Computed values

According to DD-r2SCANH, At<sub>2</sub>Cd (R-3m) has a calculated smallest valence-to-conduction band gap at the same k-point of 2.773 eV.

At the DFT (r2SCAN) level, ZrVW (Imma) (+1.2% uniaxial strain along [001]) shows a longest V bond length in the first coordination shell of 2.654 angstrom and a strain averaged over the two transverse directions of -0.460 %.

According to DFT (r2SCAN), ordered Hg<sub>0.5</sub>Cd<sub>0.5</sub>S<sub>0.5</sub>Te<sub>0.25</sub>Se<sub>0.25</sub> (P1) has a formation energy per atom of -0.43 eV/atom.

At the DFT (r2SCAN) level, Ba<sub>7</sub>In<sub>3</sub>O<sub>2</sub> (Cmmm) shows a V/N of 33.5 Å³/atom.

At the DFT-PBEsol level, Co<sub>4</sub>Cu<sub>3</sub> (I4/mmm) (under uniaxial strain of -3% in the [100] direction) shows a lattice parameter c of 24.86 angstrom, a mass density of 9.457 g/cm^3, an average nearest-neighbour interatomic distance of 2.404 angstrom, a minimum first-shell coordination distance d<sub>min</sub> of Cu of 2.428 angstrom, a longest Cu bond length in the first coordination shell of 2.532 angstrom and a strain averaged over the two transverse directions of 0.976 %.

According to r2SCAN+rVV10, Cu<sub>2</sub>PdY<sub>4</sub>Zn (R-3m) has a V/N of 21.1 Å³/atom.

According to DFT (r2SCAN), CeNi<sub>2</sub>P<sub>2</sub> (I4/mmm) has a unit cell dimension a of 3.933 angstrom, a mass density of 7.352 g/cm^3, an average nearest-neighbour interatomic distance of 2.428 angstrom and a minimum first-shell coordination distance d<sub>min</sub> of P of 2.280 angstrom.

At the rev-vdW-DF2 level, Co<sub>8</sub>HfMg<sub>3</sub> (P3m1) shows a calculated band gap E<sub>g</sub> of 0.00 eV.

At the DFT-PBEsol level, CaN<sub>3</sub>Ru (Cmcm) shows an electronic DOS in a window of about ±0.2 eV centered on the Fermi energy of 0.442 states/eV per atom.

As measured, Te3Zr (P21/m) has a volume of 28.95 Å³/atom (293 K, diffraction). According to DFT (r2SCAN), Te<sub>3</sub>Zr (P4/nmm) has a V/N of 29.6 Å³/atom.

At the DFT-PBEsol level, ordered Ag<sub>2</sub>GeS<sub>2</sub>Te<sub>0.5</sub>Se<sub>0.5</sub> (Cm) (biaxial ε<sub>∥</sub> = +1%, (001) plane) shows an elastic strain energy of 1.054 meV/atom and a mean in-plane stress (negative in compression) of 0.824 GPa.

In the lab, unstrained Fe3Ge (Pm-3m) shows an ordered moment of 2.2 μB (for Fe, by magnetisation measurements). According to TM, L12 Fe<sub>3</sub>Ge (biaxial ε<sub>∥</sub> = +2%, (001) plane) has an electronic DOS in a window of about ±0.2 eV centered on the Fermi energy of 0.682 states/eV per atom, a mean magnitude of the group velocity on the Fermi surface of 2.767 10⁵ m/s, a spin polarization P close to the Fermi level of -33.54 %, a maximum site-projected spin moment of 2.298 μB, an elastic strain energy of 5.586 meV/atom and a mean in-plane stress (negative in compression) of 3.248 GPa.

According to HSE06@PBE, ordered In<sub>0.5</sub>Ga<sub>0.5</sub>P<sub>0.75</sub>As<sub>0.25</sub> (Pm) (biaxial ε<sub>∥</sub> = +0.75%, (001) plane) has a calculated band gap E<sub>g</sub> of 0.90 eV.

According to DFT (r2SCAN), Fe5Si7 (I4mm) (-2% biaxial strain in the (001) plane) (remark: doubtful) has a V/N of 12.3 Å³/atom.

At the DFT (r2SCAN) level, GeO<sub>2</sub>Se<sub>2</sub>Sr<sub>2</sub> (C2/m) shows an average Se-site bond length (2 nearest neighbors) of 2.711 angstrom.

At the DFT-PBEsol level, Cr₂GdGe₂ (I4/mmm, no. 139) shows a net magnetic moment μ of 1.40 μB per atom.

At the r2SCAN-L level, Cu3Mg (Pm-3m) shows a formation energy per atom of -0.05 eV/atom.

At the DFT (LDA) level, ordered SnSe<sub>1.5</sub>Te<sub>0.5</sub> (R3m) shows an electronic DOS in a window of about ±0.2 eV centered on the Fermi energy of 0.735 states/eV per atom.

According to DFT (r2SCAN), Hg<sub>2</sub>O<sub>8</sub>Pd<sub>2</sub>Pt (C2/m) has a CBM effective mass of 1.12 m₀.

At the MACE-MPA-0 (machine-learned potential) level, ordered Cd<sub>0.5</sub>Hg<sub>0.5</sub>SnS<sub>2</sub> (I-42m) shows a formation energy per atom of -0.26 eV/atom.

At the N12-SX level, C<sub>28</sub>H<sub>18</sub>N<sub>6</sub> (P-1) shows a calculated band gap E<sub>g</sub> of 0.56 eV.

According to MACE-MPA-0 (machine-learned potential), Bi<sub>2</sub>OYb<sub>4</sub> (I4/mmm) has a formation energy per atom of -1.64 eV/atom.

At the DFT-PBEsol level, Ag<sub>2</sub>AuIn<sub>4</sub> (C2/m) (remark: without LO-TO splitting) shows a maximum zone-center phonon frequency (no LO-TO splitting) of 165 cm-1.

At the PBEsol+SOC level, Cs₂CeCl₆ (Fm3̄m) (remark: doubtful) shows a harmonic mean of the directional hole effective masses of 2.204 m₀.